Calculated properties

Crystal, Space group, System, Functional, Remark, Calculated band gap [eV], experiment
FePt4PdAs, No. 123, -, DFT-LDA, -, 0.00, -
ZrPd3, No. 221, -, DFT-LDA, -, 0.00, -
AgCuPdSn, No. 47, -, r2SCAN meta-GGA, -, 0.00, -
FePt3Mg2, No. 123, -, DFT (PBEsol), -, 0.00, -
YFeIrSi2, No. 119, +1% biaxial strain parallel to (001), HISS+SOC, -, 0.00, -
stibnite Sb2S3, No. 62, -, rev-vdW-DF2, -, 1.21, "band gap = 1.7 eV (orthorhombic, 300 K)"
MoWPt4, C2/m, +0.8% biaxial strain in the (100) plane, r2SCAN meta-GGA, -, 0.00, -
Cs2TaOBr5, No. 107, -, DFT (PBEsol), -, 1.85, -
Ta2Ge, No. 139, with the lattice vectors of Ta2Sn, HSE06 hybrid DFT, -, 0.00, "unstrained Ta2Ge (phase not stated): band gap = 0 eV (a metal, no gap)"
HfNbS3Te, No. 156, -, PBEsol+DMFT, -, 0.00, -
TaPCl, No. 8, -, HSE06+D3(BJ), -, 0.00, -
Nb2Mn, No. 164, -, WC, -, 0.00, -
ordered Mg0.2Hg0.8S, No. 156, uniaxial strain ∥ [1-100]: -3%, N12, doubtful: the gap is so narrow that the bands may be crossed or inverted, 0.05, -
BaSr2RuSb2O6, No. 156, "(0001) biaxial strain, ε∥ = +3%, ε⊥ = 0", DFT (PBEsol), -, 0.00, -
Pd6MnNiS8, No. 10, -, HSE06 hybrid DFT, -, 0.00, -
Na2O, No. 136, -, WC, -, 1.07, -
AlB2-type CrB2, -, -, r2SCAN+rVV10, -, 0.00, "band gap = 0 eV (a metal, no gap)"
Ba2BiTaO6, C2/m, "+2% uniaxial strain along [100], other dimensions held", HSE06 hybrid DFT, -, 3.55, "Ba2BiTaO6 (R-3): band gap = 3.2 eV (film, 40 nm, optical absorption)"
ordered Hf1.5Ti0.5Fe, No. 38, -, r2SCAN meta-GGA, -, 0.00, -
Al2Ti2O7, Fd-3m, -, HSE12s, -, 2.29, -
BaZn2Bi2, No. 164, -, WC, -, 0.00, -
Ru2PtPdNi4, No. 25, with the lattice vectors of Fe2PtPdNi4, WC, -, 0.00, -
HfNi2Si2, No. 139, uniaxial strain ∥ [110]: -0.5%, HSE06 hybrid DFT, -, 0.00, -
D03 Fe3Ge, -, ferromagnetically ordered, PBEsol+SOC, -, 0.00, -